compound; symmetry; system; method; remark; result; observed
CoIr3; Pm-3m; -; PBE; doubtful: it includes the strain energy of another functional's geometry; mixing energy relative to Ir and Co in the Fm-3m structure 60.89 meV atom⁻¹; -
TaMo₃N₄; P-6m2; substitutional carbon impurity at the nitrogen site (CN) (next to 3 Mo and 3 Ta), with 25% carbon; revPBE; -; density of electronic states g(E) within roughly 0.4 eV on either side of the Fermi level 0.369 states/eV per atom; -
Nb₂MoN₃; P-6m2; substitutional carbon impurity at the nitrogen site (CN) (next to 3 Mo and 3 Nb), 1-in-12 replacement; LAK; doubtful: it includes the strain energy of another functional's geometry; substitution energy E_sub 0.32 eV; -
WMoSe₃Te; P3m1; substitutional phosphorus impurity at the tellurium site (PTe), 1-in-4 replacement; PBE+D3(BJ); -; "lattice parameter a 3.317 angstrom; c 12.84 angstrom; average distance from the dopant site to its 3 nearest neighbors 2.401 angstrom; volume change per atom -2.106 %"; -
TaNb₃S₈; Cmmm; -; r2SCAN; -; cell volume per atom 20.4 Å³ per atom; -
RuCuAl₄; R-3m; neutral copper-on-ruthenium antisite (CuRu), 24-atom supercell, referenced to the pure elements; SevenNet-0 (machine-learned potential); -; formation energy E_f 0.36 eV; -
SnGe₄SiN₈; C2/m; neutral vacancy on the nitrogen sublattice (VN) (next to 3 Ge and 1 Sn), 28-atom supercell, referenced to the pure elements; SevenNet-l3i5 (machine-learned potential); -; formation energy E_f 1.15 eV; -
RhIrO₄; Cmmm; neutral native oxygen interstitial (Oᵢ), 24 atoms/cell; PBE; -; density of electronic states g(E) within roughly 0.4 eV on either side of the Fermi level 0.463 states/eV per atom; -
GeSiO₄; P-42₁m; (001) slab, slab thickness = 11.2 Å; HSE06; -; EA 4.97 eV; -
BaPbNb₂O₆; P4/mmm; neutral native niobium interstitial (Nbᵢ), 30 atoms/cell; RPBE; -; density of electronic states g(E) within roughly 0.4 eV on either side of the Fermi level 0.324 states/eV per atom; -
PdNiGe₂; Pmc2₁; (010) slab, slab thickness = 6.0 Å; PBEsol; -; density of electronic states g(E) within roughly 0.2 eV on either side of the Fermi level 0.515 states/eV per atom; -
InSbSe₃; C2/m; -; vdW-DF-C09; -; computed energy band gap 0.00 eV; InSbSe3 (α, orthorhombic): band gap = 1.1 eV
Sc₂Se₃; Pnma; (010) slab, slab thickness = 5.7 Å; r2SCAN; -; ionisation energy 6.18 eV; -
hexagonal TaSi₂; -; (0001) slab, slab thickness = 8.7 Å; PBEsol; -; density of electronic states g(E) within roughly 0.2 eV on either side of the Fermi level 0.736 states/eV per atom; -
rock salt InN; -; substitutional oxygen impurity at the nitrogen site (ON), with 25% oxygen; r2SCAN; -; density of electronic states g(E) within roughly 0.4 eV on either side of the Fermi level 0.147 states/eV per atom; -
Ag3PS4; Pmn21; (100) surface, 11.3 Å film; PBE0@PBE; -; ionisation energy 6.80 eV; -
GaAl₃N₄; Cm; (010) slab, slab thickness = 7.8 Å; PBEsol; -; EA 3.29 eV; -
Na₂CoFeF₆; C2/m; -; PET-OMat-S (machine-learned potential); -; cell volume per atom 12.2 Å³ per atom; -
InGaAlN₃; P2₁; (001) slab, slab thickness = 9.8 Å; PBE; -; ionisation energy 6.13 eV; -
BiSbTe₃; C2/m; -; PBE+D3(BJ); -; average spacing between neighboring layers 10.03 angstrom; -
CsI; Fm-3m; (110) slab, slab thickness = 10.8 Å; PBEsol; -; "avg. NN distance rNN 3.720 angstrom; film thickness t from the outermost nuclear positions 7.989 angstrom; smallest interatomic separation 3.709 angstrom"; -
MgF2; -; (100) film, about 9 Å thick; LDA; -; EA 3.70 eV; -
zinc blende AlAs; -; -; PET-MAD-S 1.6 (machine-learned potential); -; incompressibility 68 GPa; bulk modulus = 74 GPa (X-ray diffraction in a diamond anvil cell)
Ge₂BiSbSe₅; Cm; -; r2SCAN; doubtful: it includes the strain energy of another functional's geometry; ΔHf -0.22 eV/atom; -